Calculated properties

compound; space group; system; lab value; method; computed lowest direct band-gap energy E_dir [eV]
half-Heusler ScPdBi; -; -; -; hybrid DFT (HSE06); 0.568
ZnCd3STe3; P3m1; -; -; PBE0+SOC; 1.225
wurtzite CdSe; P63mc; at 8 GPa; CdSe (hexagonal, P63mc) at ambient pressure: band gap = 1.7 eV; DFT (PBEsol); 0.762
Cs4Mg2Zn2As3P; Fmm2; -; -; HSE12s; 1.308
SrAuF5; P-1; -; -; evGW0@PBEsol; 7.138
BaSr2I6; R-3m; -; -; HISS; 5.194
FrAu2CuSe2; C2/m; -; -; DFT (PBEsol); 1.304
wurtzite BN; -; -1.5% uniaxial strain along [11-20]; BN (hexagonal (layered), P63/mmc): smallest direct gap = 6.42 eV (film, 300 K, photocurrent excitation spectroscopy); QSGW; 11.05